YRh2NiB (space group P2/m)
functional: HSE06
density of states within about 0.4 eV of the Fermi level: 0.078 states/eV per atom

IrBiP (iridium bismuth phosphide) (space group P2$_1$/c)
functional: HSE06
remark: doubtful: it includes the strain energy of another functional's geometry
energy of formation: -0.51 eV/atom

Cu$_2$P (copper phosphide) (space group Fm-3m), (111)-oriented surface, 12.5 Å thick film
functional: r2SCAN+D3(BJ)
surface energy: 1.18 J/m2

PdIn$_6$ intermetallic (space group P4/mmm)
functional: r²SCAN
lattice constant a: 4.532 Å
lattice constant c: 8.362 Å

Sr2BiF2, (101) film, about 8 Å thick (on the ordered crystal's own axes), with Cl for the outermost F
functional: r²SCAN
work function: 2.85 eV

Ti$_3$MoCu$_2$ intermetallic (space group P4/mmm)
functional: HSE06
density of states within about 0.4 eV of the Fermi level: 0.809 states/eV per atom
elastic constant C11: 216.8 GPa
elastic constant C12: 110.9 GPa
elastic constant C13: 110.8 GPa
elastic constant C33: 167.9 GPa
elastic constant C44: -33.37 GPa

MgCdZnSe3 (space group Imm2), (010) surface, 8.3 Å film
functional: r2SCAN+D3(BJ)
surface energy: 0.55 J/m2

LaBiPbSnO6 (space group R3)
functional: r²SCAN
shear modulus (Hill average): 28.24 GPa
Young's modulus (Hill average): 76.24 GPa
elastic constant C11: 189.0 GPa
elastic constant C12: 130.9 GPa
elastic constant C13: 53.62 GPa
elastic constant C33: 68.83 GPa

LaRhSn$_2$ intermetallic (space group Cmcm), (100)-oriented surface, 6.8 Å thick film
functional: PBEsol
density of states within about 0.2 eV of the Fermi level: 0.759 states/eV per atom

BaIrAlO$_6$ (barium iridium aluminum oxide) (space group P312), (11-20)-oriented surface, 10.1 Å thick film
functional: PBEsol
remark: doubtful: the gap is so narrow that the bands may be crossed or inverted
computed smallest direct gap: 0.097 eV

CoCu6Al (space group P4/mmm), neutral Al vacancy, 32-atom cell
functional: r²SCAN
mean outward shift of the defect site's first shell of neighbours: -0.034 Å
largest shift of a host atom: 0.039 Å

MnCo$_2$Ga$_3$ intermetallic (space group P4/mmm), (110)-oriented surface, 5.9 Å thick film
functional: HSE06
computed band gap: 0.00 eV

B$_4$CO$_4$, (110) slab, thickness: approx. 12 Å, indexing: ordered cell, substitution: S for outermost O
functional: HISS
ionization energy: 7.36 eV

LaFe$_2$AlO$_6$ (lanthanum iron aluminum oxide) (space group Imm2), (100)-oriented surface, 11.1 Å thick film
functional: HSE03
net moment: 1.00 μB/atom

Zr$_2$Ta$_3$Ge$_4$ (zirconium tantalum germanide) (space group P2$_1$/c), (010)-oriented surface, 10.4 Å thick film
functional: PBEsol
density of states within about 0.2 eV of the Fermi level: 0.514 states/eV per atom

PrRuSi (space group P4/nmm)
functional: HSE06
density of states within about 0.4 eV of the Fermi level: 0.529 states/eV per atom
spin polarisation near the Fermi level: -6.88 %
largest spin moment on one atom: 2.075 μB
experiment: ordered moment 2.67 μB (for Pr, by neutron diffraction)

Sc3FeC3 (space group Cmcm)
functional: PBEsol+DMFT
largest lasting moment of a d shell in the paramagnet: 0.467 μB
largest instantaneous moment of a d shell: 1.766 μB

HfNiGa (space group P-62m), Zn substituting for Ga, 1 in 9
functional: r2SCAN-L
density of states within about 0.4 eV of the Fermi level: 0.422 states/eV per atom

Si$_4$C (space group C2), $\mathrm{As_{C}}$ defect, 1-in-8 replacement
functional: HSE06
computed widest gap near the Fermi level: 0.964 eV
computed gap between filled and empty levels: 0.000 eV
experiment: Si0.8C0.2 (alloy, amorphous): band gap 2.0 eV (film, plasma-deposited from SiH4 and C2H4)

La$_2$PdIn$_2$ intermetallic (space group C2/m)
functional: PET-OMat-S (machine-learned potential)
volume: 29.3 Å³/atom

Cd$_6$S$_5$O (space group R3)
functional: PBEsol
energy of formation: -0.68 eV/atom

Ti$_2$Ag$_5$ intermetallic (space group I4/mmm), (110)-oriented surface, 4.1 Å thick film
functional: SevenNet-0 (machine-learned potential)
surface energy: 1.09 J/m2

GdPdSb$_2$ (gadolinium palladium antimonide) (space group P4/nmm)
functional: r²SCAN
density of states within about 0.2 eV of the Fermi level: 0.602 states/eV per atom
spin polarisation near the Fermi level: -5.21 %
largest spin moment on one atom: 6.814 μB

beta-indium(II) selenide, $\mathrm{Al_{Se}}$ defect, 1-in-16 replacement
functional: rVV10
substitution energy: 2.73 eV

Ta$_2$CrFeRu$_2$ intermetallic (space group C2/m)
functional: SevenNet-l3i5 (machine-learned potential)
bulk modulus: 202 GPa

TiNb$_2$Sb (titanium niobium antimonide) (space group P4$_2$/mmc), $\mathrm{Sn_{Sb}}$ defect, 1-in-8 replacement
functional: HSE06
substitution energy: 0.62 eV

PrZn$_3$P$_3$ (praseodymium zinc phosphide) (space group P6$_3$/mmc)
functional: GAM
density of states within about 0.4 eV of the Fermi level: 0.913 states/eV per atom
spin polarisation near the Fermi level: 90.51 %
largest spin moment on one atom: 2.122 μB

Fe3Si (space group Fm-3m), Pd substituting for Fe (next to 8 Fe), 8.33% Pd
functional: r²SCAN
density of states within about 0.4 eV of the Fermi level: 0.714 states/eV per atom
spin polarisation near the Fermi level: -56.61 %
net spin moment of the cell: 25.61 μB
largest spin moment on one atom: 2.729 μB

Mn2FeSn (space group F-43m), (110) surface, 6.3 Å film
functional: HISS
remark: doubtful: it includes the strain energy of another functional's geometry
surface energy: 0.32 J/m2

Al$_3$Ga$_3$NP$_3$As$_2$ (space group Pm)
functional: PBEsol
computed band gap: 0.00 eV

CsPo (space group P6$_3$/mmc), (11-20)-oriented surface, 6.2 Å thick film
functional: TASK
remark: doubtful
work function: 1.43 eV

La2GaAl7 (space group P4mm), Y substituting for La (next to 12 Al and 4 Ga), 1 in 8
functional: SG4
remark: doubtful: it includes the strain energy of another functional's geometry
substitution energy: 0.59 eV